DFT results

| crystal | space group | case | method | remark | result | lab value |
|---|---|---|---|---|---|---|
| tetragonal Co1 Mn1 O2 | #141 | - | PBEsol | - | energy of formation -1.11 eV/atom | - |
| scheelite-type NaO4I | I41/a | at 12 GPa | PBE | - | lowest optical phonon at the zone centre (negative if imaginary) 102.9 cm⁻¹; mean electronic relative permittivity 3.859; long-wavelength refractive index (mean over directions) 1.964 | NaO4I (I41/a) at ambient pressure: refractive index 1.743 (powder, at 589 nm, along c, grain immersion in white light) |
| tetragonal Mn2 Ni5 Pt1 | #123 | ε_[100] = -3%, uniaxial | PBEsol | - | lattice constant c 7.194 Å; density 10.91 g/cm³; mean distance to the nearest neighbour 2.469 Å; shortest distance from Pt to its first shell of neighbours 2.517 Å; longest distance from Pt to its first shell of neighbours 2.602 Å; mean transverse strain 1.177 % | - |
| Zr2SSe3 | - | sheet | HSE06@PBE | - | electron affinity 5.17 eV | - |
| SrLaCuO4 | Cmmm | -0.8% biaxial strain in the (001) plane | PET-OMAD-S (machine-learned potential) | - | energy relative to the unstrained cell 1.085 meV/atom; mean in-plane stress, positive in tension -1.650 GPa | - |
| rhombohedral Al2 Mg1 O6 Zr1 | #155 | - | HSE06@PBE | - | computed smallest direct gap 5.614 eV | - |
| monoclinic O10 Ta3 V1 | #6 | +2.4% equibiaxial strain in (001) | HSE03 | - | computed smallest direct gap 2.809 eV | - |
| PbGeCO | P3m1 | on the lattice of PbSnCO | rev-vdW-DF2 | - | mean distance to the nearest neighbour 2.075 Å; mean distance from the Ge site to its 4 nearest neighbours 2.073 Å | - |
| open-framework Si (Si24) | Cmcm | at 2 GPa | PBE | - | longest distance from Si to its first shell of neighbours 2.377 Å; change in volume -2.441 % | - |
| orthorhombic Hf1 O8 Si3 | #42 | - | PBE | doubtful: it includes the strain energy of another functional's geometry | energy of formation -2.98 eV/atom | - |
| post-perovskite calcium iridate | - | +1.6% equibiaxial strain in (001) | r2SCAN | - | density of states within about 0.2 eV of the Fermi level 0.289 states/eV per atom; spin polarisation near the Fermi level -67.36 %; largest spin moment on one atom 0.616 μB | - |
| tetragonal Bi1 Hg1 O2 | #99 | under an applied pressure of 8 GPa | rVV10 | - | volume 16.2 Å³/atom | - |
| monoclinic ordered WTiSe0.5S0.5Te3 | #6 | -0.75% equibiaxial strain in (001) | optB88-vdW | - | volume 26.1 Å³/atom | - |
| rhombohedral ordered Sn0.25Si0.25Ge0.5 | #166 | +1.5% equibiaxial strain in (0001) | GFN1-xTB (tight binding) | - | volume 26.1 Å³/atom | - |
| CoNi2Cu3 | Pmmm | -3% uniaxial strain along [010], other dimensions held | PBE | - | net moment 0.44 μB/atom | - |
| tetragonal ordered BaZr0.5Ti0.5O3 | #123 | ε_[001] = -1.6%, uniaxial | PBE | - | energy relative to the unstrained cell 2.905 meV/atom; uniaxial stress, positive in tension -4.137 GPa | - |
| fcc copper | - | ε_[110] = +1.6%, uniaxial | GFN1-xTB (tight binding) | - | volume 14.0 Å³/atom | unstrained Cu (Fm-3m): volume 11.81 Å³/atom (diffraction) |
| orthorhombic Al1 Au1 Se1 Te1 | #25 | - | PBE+D3(BJ) | - | density 7.537 g/cm³; mean distance to the nearest neighbour 2.651 Å; lattice constant a 4.049 Å; lattice constant b 4.111 Å; lattice constant c 5.698 Å; mean distance from the Te site to its 4 nearest neighbours 2.763 Å | - |
| H2SeO4 | P212121 | +1% uniaxial strain along [010], other dimensions held | rev-vdW-DF2 | doubtful | hole mass (harmonic mean over directions) 4.890 m_e | - |
| 1T-palladium ditelluride | - | under an applied pressure of 3 GPa | SCAN | - | volume 23.0 Å³/atom | PdTe2 (P-3m1) at ambient pressure: volume 23.90 Å³/atom (113 K, diffraction) |
| HfNi5 | F-43m | at 10 GPa | PBE | - | net moment 0.06 μB/atom | - |
| wurtzite indium nitride | - | - | PBEsol | doubtful | shear modulus (Hill average) 51.27 GPa; Young's modulus (Hill average) 136.6 GPa; elastic constant C11 210.6 GPa; elastic constant C12 110.7 GPa; elastic constant C13 88.99 GPa; elastic constant C33 219.8 GPa | C12 104 GPa (298 K); InN (P63mc): C11 225 GPa (film, grazing-incidence inelastic x-ray scattering), C13 108 GPa (film, grazing-incidence inelastic x-ray scattering), C33 265 GPa (film, grazing-incidence inelastic x-ray scattering) |
| Cd2ZnSe3 | I-4m2 | - | PET-MAD-S 1.6 (machine-learned potential) | - | volume 26.7 Å³/atom | - |
| CsCl-type MnHg | - | (111)-plane biaxial strain: +3%, cell clamped out of plane | LDA | - | net moment 0.00 μB/atom | - |